GaInAs2 [R-3m]
functional: PET-OMat-S (machine-learned potential)
mean atomic volume: 21.6 Å³ per atom

TiRh₃ [#221]
functional: PW91
mean atomic volume: 14.3 Å³ per atom
experimental value: volume = 13.96 Å³/atom (diffraction)

zinc-blende InAs
functional: PET-OMAD-S (machine-learned potential)
G_VRH: 26.30 GPa
Young's modulus (Voigt–Reuss–Hill average): 67.92 GPa
C11: 76.65 GPa
C12: 43.02 GPa
C44: 35.49 GPa
VRH Poisson's ratio: 0.291
experimental value: shear modulus = 29.5 GPa (isotropic average of measured elastic constants), Young's modulus = 76 GPa (polycrystal), C11 = 83.29 GPa (zinc blende, 300 K), C12 = 45.26 GPa (zincblende, 298 K, n-type, ultrasound), C44 = 39.59 GPa (single crystal, 293 K), Poisson's ratio = 0.28 (polycrystal)

HfZr2CN2 [P-3m1]
functional: PET-OMat-S (machine-learned potential)
C44: 159.8 GPa
VRH Poisson's ratio: 0.233
longitudinal sound velocity vl (polycrystalline): 6.886 km/s
transverse acoustic velocity vT in polycrystalline form: 4.060 km/s
Debye temperature from elastic constants: 579.8 K

BeSO₄ [#82], (001) plane strained biaxially by +1.2%
functional: HSE06@PBE
calculated energy band gap: 8.98 eV

antifluorite Li₂Se [#225]
functional: PBEsol
lattice parameter along the a axis: 5.946 angstrom
calculated density: 2.933 g/cm³
average nearest-neighbor distance: 2.575 angstrom
mean separation ⟨d⟩ between selenium and its 8 closest neighbors: 2.575 angstrom
experimental value: a = 6.005 Å (antifluorite), density = 2.91 g/cm³

HfNbN [#129], fixed TaNbN cell
functional: r2SCAN
(ρλ)_c: 17.01 10⁻¹⁶ Ω m²

Ti [P6/mmm]
functional: PET-OMat-S (machine-learned potential)
mean atomic volume: 17.1 Å³ per atom
experimental value: Ti (P63/mmc): volume = 17.66 Å³/atom (diffraction)